{"compound": "CaTaNO2", "space_group": "No. 140", "method": "MACE-MPA-0 (machine-learned potential)", "ΔHf [eV per atom]": -2.48}
{"compound": "Ca2PtO4", "space_group": "No. 55", "method": "LDA", "remark": "doubtful: it includes the strain energy of another functional's geometry", "ΔHf [eV per atom]": -2.41}
{"compound": "La2NiRuO6", "space_group": "P21/c", "method": "HSE06", "ΔHf [eV per atom]": -2.46}
{"compound": "ordered GaSe0.75S0.25", "space_group": "No. 26", "method": "PET-OMat-S+D3(BJ) (machine-learned potential)", "ΔHf [eV per atom]": -0.59}
{"compound": "Hg2ZnCd3S2Se4", "space_group": "No. 1", "method": "LDA", "remark": "doubtful: it includes the strain energy of another functional's geometry", "ΔHf [eV per atom]": -0.46}
{"compound": "Fe6Pt3PdNi2", "space_group": "No. 123", "method": "PBEsol", "ΔHf [eV per atom]": -0.09}
{"compound": "LuInSc2Tl4Se8", "space_group": "No. 12", "method": "PBEsol", "ΔHf [eV per atom]": -1.05}
{"compound": "Sn3Si3Ge8", "space_group": "Cm", "method": "r²SCAN", "ΔHf [eV per atom]": 0.06}
{"compound": "ordered Hf1.5Ti0.5N2Se", "space_group": "No. 8", "method": "RPA@r2SCAN", "ΔHf [eV per atom]": -1.63}
{"compound": "ordered Y2Sn0.5Si0.5S", "space_group": "No. 119", "method": "r2SCAN+D3(BJ)", "ΔHf [eV per atom]": -1.64}
{"compound": "Zn2SiO4", "space_group": "No. 148", "method": "MACE-MPA-0 (machine-learned potential)", "ΔHf [eV per atom]": -2.20, "experimental value": "formation enthalpy -1636.7 kJ/mol, or -2.4233 eV/atom (298 K)"}
{"compound": "La2AgSi2", "space_group": "No. 12", "method": "r²SCAN", "remark": "doubtful: it includes the strain energy of another functional's geometry", "ΔHf [eV per atom]": -0.66}
{"compound": "Ni2Cu2Al3", "space_group": "No. 160", "method": "HSE06", "remark": "doubtful: it includes the strain energy of another functional's geometry", "ΔHf [eV per atom]": -0.10}
{"compound": "PbTe2", "space_group": "Pnnm", "method": "HSE06", "remark": "doubtful: it includes the strain energy of another functional's geometry", "ΔHf [eV per atom]": -0.24}
{"compound": "ordered Zr1.5Ti2.5AuAg", "space_group": "No. 44", "method": "r²SCAN", "ΔHf [eV per atom]": -0.22}
{"compound": "tetragonal MoB", "method": "SevenNet-l3i5 (machine-learned potential)", "ΔHf [eV per atom]": -0.53, "experimental value": "formation enthalpy -104 kJ/mol, or -0.538 eV per atom (at 298 K)"}
{"compound": "V4CrIr5", "space_group": "No. 123", "method": "r²SCAN", "ΔHf [eV per atom]": -0.45}
{"compound": "Y2Se2Te", "space_group": "No. 71", "method": "PET-OMat-S (machine-learned potential)", "ΔHf [eV per atom]": -1.75}
{"compound": "V4Cr3", "space_group": "No. 8", "method": "HSE06", "remark": "doubtful: it includes the strain energy of another functional's geometry", "ΔHf [eV per atom]": 0.37}
{"compound": "La3GaAl4O12", "space_group": "No. 8", "method": "HSE06", "ΔHf [eV per atom]": -3.11}
{"compound": "ordered In0.2Ga0.8As0.2Sb0.8", "space_group": "No. 8", "method": "PET-MAD-S 1.6 (machine-learned potential)", "ΔHf [eV per atom]": -0.25}
{"compound": "AlNbCN", "space_group": "No. 156", "method": "HSE06", "remark": "doubtful: it includes the strain energy of another functional's geometry", "ΔHf [eV per atom]": -0.48}
{"compound": "GaAlS3", "space_group": "No. 161", "method": "LDA", "ΔHf [eV per atom]": -0.98}
{"compound": "ordered Cs0.5Rb0.5HCl2", "space_group": "No. 97", "method": "LDA", "remark": "doubtful: it includes the strain energy of another functional's geometry", "ΔHf [eV per atom]": -1.47}
{"compound": "V2Pd3", "space_group": "No. 139", "method": "r2SCAN+D3(BJ)-ATM", "remark": "doubtful: it includes the strain energy of another functional's geometry", "ΔHf [eV per atom]": -0.22}
{"compound": "ordered Hg0.2Zn0.8S0.2Te0.8", "space_group": "No. 44", "method": "r²SCAN", "ΔHf [eV per atom]": -0.53}
{"compound": "Bi3CuGeSe7", "space_group": "No. 173", "method": "MACE-MPA-0 (machine-learned potential)", "ΔHf [eV per atom]": -0.30}
{"compound": "Pd3Ni2", "space_group": "No. 15", "method": "SevenNet-l3i5 (machine-learned potential)", "ΔHf [eV per atom]": 0.04}
{"compound": "Ti2NbGe2", "space_group": "No. 127", "method": "BEEF-vdW", "ΔHf [eV per atom]": -0.59}
{"compound": "TiCo3", "space_group": "No. 194", "method": "r²SCAN", "remark": "doubtful", "ΔHf [eV per atom]": -0.18}
{"compound": "Sn2TeSeO10", "space_group": "No. 5", "method": "r²SCAN", "ΔHf [eV per atom]": -1.12}
{"compound": "Sc8RuCu2", "space_group": "No. 12", "method": "optB86b-vdW", "remark": "doubtful: it includes the strain energy of another functional's geometry", "ΔHf [eV per atom]": -0.25}